DFT results

With PBEsol, we obtain for L12 Ni3Ge (space group Pm-3m) (-1.5% biaxial strain in the (111) plane) (remark: without LO-TO splitting) a highest zone-center phonon frequency of 319 cm⁻¹.
With WC, we obtain for InPd (space group P6_3/mmc) (on the lattice of AuIn) (remark: without LO-TO splitting) a highest zone-center phonon frequency of 159 cm⁻¹.
Calculations on SrNa2AsF (space group P4/mmm) with LDA (remark: without LO-TO splitting) yield a highest zone-center phonon frequency of 318 cm⁻¹.
Calculations on cubic FeLaO3 with HSE06 (remark: without LO-TO splitting) yield a highest zone-center phonon frequency of 621 cm⁻¹. When FeLaO3 (Pnma) is measured, the highest zone-centre phonon is 642 cm⁻¹ (at 80 K, by Raman scattering, on a powder).
With HSE06, we obtain for CuLi2 (space group I4/mmm) (remark: without LO-TO splitting) a highest zone-center phonon frequency of 338 cm⁻¹.
Calculations on MoNbSiGe (space group Pmm2) with PBEsol (remark: without LO-TO splitting) yield a highest zone-center phonon frequency of 399 cm⁻¹.
With GFN1-xTB (tight binding), we obtain for Sn3Si2 (space group Imm2) (+1% uniaxial strain along [010]) (remark: without LO-TO splitting) a highest zone-center phonon frequency of 427 cm⁻¹.
With PBEsol, we obtain for TiSi2C3 (space group Pmm2) (remark: without LO-TO splitting) a highest zone-center phonon frequency of 820 cm⁻¹.
Calculations on LiLa5S8 (space group I-4) with PBEsol (remark: without LO-TO splitting) yield a highest zone-center phonon frequency of 284 cm⁻¹.
With PET-OMAD-S+D3(BJ) (machine-learned potential), we obtain for β-As2Te3 (space group R-3m) (+1.6% biaxial strain in the (0001) plane) (remark: without LO-TO splitting) a highest zone-center phonon frequency of 187 cm⁻¹. Experimentally, unstrained As2Te3 (R-3m) has a highest zone-centre phonon of 198.3 cm⁻¹ (powder, 295 K, Raman scattering).
With rVV10, we obtain for ScSBr (space group C2/m) (remark: without LO-TO splitting) a highest zone-center phonon frequency of 328 cm⁻¹.
With r2SCAN, we obtain for RuLaBa2O6 (space group P-1) (at 16 GPa) (remark: not the ground state; without LO-TO splitting) a highest zone-center phonon frequency of 828 cm⁻¹.
With PBEsol, we obtain for Zn4Pb2Se4TeS (space group Cm) (on the lattice of Zn4Hg2Se4TeS) (remark: without LO-TO splitting) a highest zone-center phonon frequency of 276 cm⁻¹.
With PET-MAD-S 1.6 (machine-learned potential), we obtain for CuF3 (space group P6322) (-3% biaxial strain in the (10-10) plane, other dimensions held) (remark: without LO-TO splitting) a highest zone-center phonon frequency of 581 cm⁻¹.
With r2SCAN+D3(BJ), we obtain for SO2 (space group P2_12_12_1) (at 2 GPa) (remark: without LO-TO splitting) a highest zone-center phonon frequency of 1329 cm⁻¹. In experiments on SO2 (Aea2) at ambient pressure, the highest zone-centre phonon is 1322 cm⁻¹ (infrared absorption).
With PET-OMAD-S (machine-learned potential), we obtain for AlInO3 (space group R3m) (remark: without LO-TO splitting) a highest zone-center phonon frequency of 640 cm⁻¹.